Calculated properties

Within PET-MAD-S 1.6+D3(BJ) (machine-learned potential), tetragonal ordered Sr0.5Ca0.5F2 [#123] is found to have a formation energy from the elements of -4.30 eV/atom. LaAlGe [I41md] was studied in hybrid DFT (HSE06), where its calculated VBM–CBM gap equals 0.00 eV. Measurements on it find a band gap of 0 eV (body-centred tetragonal, LaPtSi type, metallic, no gap). W2P3 [P-6m2] was studied in PET-MAD-S 1.6 (machine-learned potential), where its formation energy from the elements equals -0.40 eV/atom. monoclinic cesium strontium lead selenide Cs2SrPb2Se4 [#12] was studied in DFT (r2SCAN) (remark: without LO-TO splitting), where its maximum zone-center phonon frequency (no LO-TO splitting) equals 178 cm^-1. Within DFT (r2SCAN), orthorhombic scandium tin telluride Sc2SnTe4 [#65] is found to have a lowest ω_opt(Γ) (< 0 if imaginary) of 54.85 cm^-1. Within DFT (LDA), monoclinic Cd2Hg2SeSTe2 [#6] is found to have a cell volume per atom of 29.2 Å3/atom. Ca2Cd3Se4Te [Cm] was studied in SevenNet-l3i5 (machine-learned potential), where its cell volume per atom equals 26.1 Å3/atom. Within PET-OMat-S (machine-learned potential), trigonal Rh2Al2Sn intermetallic [#164] is found to have a lowest ω_opt(Γ) (< 0 if imaginary) of 106.6 cm^-1. Within hybrid DFT (HSE06), trigonal GaB2As2Sb [#156] is found to have a K_0 of 99 GPa. Within DFT (LDA), monoclinic scandium indium aluminum nitride Sc2InAl2N5 [#12] is found to have a formation energy from the elements of -1.51 eV/atom. ZrPtSi [Pnma] was studied in DFT (r2SCAN), where its cell volume per atom equals 16.4 Å3/atom. In experiments on it, the volume is 16.17 Å³/atom (295 K, diffraction). Nb3MoCN2 [Imm2] was studied in PET-MAD-S 1.6 (machine-learned potential), where its shear modulus (VRH average) equals 107.8 GPa, its Young's modulus (Voigt–Reuss–Hill average) equals 282.2 GPa, its Poisson's ratio (Hill) equals 0.309, its polycrystalline P-wave velocity equals 6.860 km/s, its S-wave velocity of the polycrystalline material equals 3.609 km/s and its elastic Debye temperature θ_D equals 526.5 K. Within hybrid DFT (HSE06), orthorhombic Ti2Al5Ag intermetallic [#38] is found to have a formation energy from the elements of -0.31 eV/atom. Within DFT-PBEsol, B3 AlSb is found to have a cell volume per atom of 29.1 Å3/atom. Experiment gives it a volume of 28.86 Å³/atom (diffraction). HfTi2C3 [P3m1] was studied in DFT (r2SCAN) (remark: without LO-TO splitting), where its maximum zone-center phonon frequency (no LO-TO splitting) equals 676 cm^-1. B20 PtAl [#198] (uniaxial [111] strain of +3.6%) was studied in DFT-PBEsol, where its cell volume per atom equals 14.6 Å3/atom. NaN3 [I4/mcm] was studied in DFT-PBEsol, where its electron effective mass m* equals 0.98 mₑ. tetragonal La2CdAl7 intermetallic [#99] was studied in r2SCAN+rVV10, where its cell volume per atom equals 21.5 Å3/atom. rhombohedral BaHfBi2 intermetallic [#166] ((0001) plane strained biaxially by -1%) was studied in hybrid DFT (HSE06) (remark: without LO-TO splitting), where its maximum zone-center phonon frequency (no LO-TO splitting) equals 130 cm^-1. Within DFT-PBEsol, orthorhombic NiAg5 intermetallic [#65] is found to have a lowest ω_opt(Γ) (< 0 if imaginary) of 100.9 cm^-1. Within DFT-PBEsol, vacancy-ordered double perovskite Rb2SnCl6 [Fm-3m] (+2% uniaxial strain along [001], other dimensions held) is found to have an ε_s of 8.5. orthorhombic vanadium tungsten molybdenum silicide VWMo2Si8 [#47] was studied in DFT (r2SCAN), where its D(E) averaged from about 0.4 eV below to about 0.4 eV above E_F equals 0.242 states/eV per atom. Within DFT (r2SCAN), orthorhombic LaTaN2O [#46] is found to have a lowest ω_opt(Γ) (< 0 if imaginary) of 46.62 cm^-1, an orientationally averaged electronic relative permittivity ε_r,∞ of 8.588 and a n_avg (long-wavelength limit, mean over directions) of 2.931. CaMg2Pt2 [I4/mmm] was studied in DFT-PBEsol, where its C33 equals 155.4 GPa, its C44 equals 21.59 GPa, its direction-averaged Drude plasma frequency equals 5.307 eV, its in-plane Drude plasma frequency equals 4.295 eV, its Drude ħω_p (c-axis component) equals 6.899 eV and its direction-averaged ρλ equals 14.50 10⁻¹⁶ Ω m².